Calculated properties

| Compound | Space group | Method | ΔEf [eV/atom] | measured |
|---|---|---|---|---|
| CsGdCdSe3 | No. 63 | BLYP | -1.4 | - |
| FeSO4 (ferrous sulfate) | No. 62 | r²SCANh | -1.6 | FeSO4 (phase not stated): formation enthalpy -928.4 kJ/mol (298 K) |
| Zn3In2S6 | No. 156 | PBE | -0.6 | - |
| sillenite-type Bi12GeO20 | - | B3LYP | -1.3 | - |
| CdI2-type titanium dichloride | - | optB86b-vdW | -1.7 | formation enthalpy -513.8 kJ/mol (298 K) |
| löllingite-type ruthenium diarsenide | - | PBE+D3 | -0.4 | - |
| Pr2Te4O11 | No. 15 | vdW-DF-cx | -1.9 | - |
| Hg3Se2Br2 | No. 12 | vdW-DF2 | -0.2 | - |
| Fe3Al2Si3O12 | No. 230 | PBE | -2.2 | formation enthalpy -1267.2 kcal/mol, or -2.7476 eV/atom (almandine) |
| RbTbSe2 | R-3m | AM05 | -1.7 | - |
| Na2In2SiS6 | Cc | PBE0 | -1.0 | - |
| Sc5Si3 | No. 193 | revPBE | -0.8 | formation enthalpy -719.1 kJ/mol (solute-solvent drop calorimetry at 1473 K) |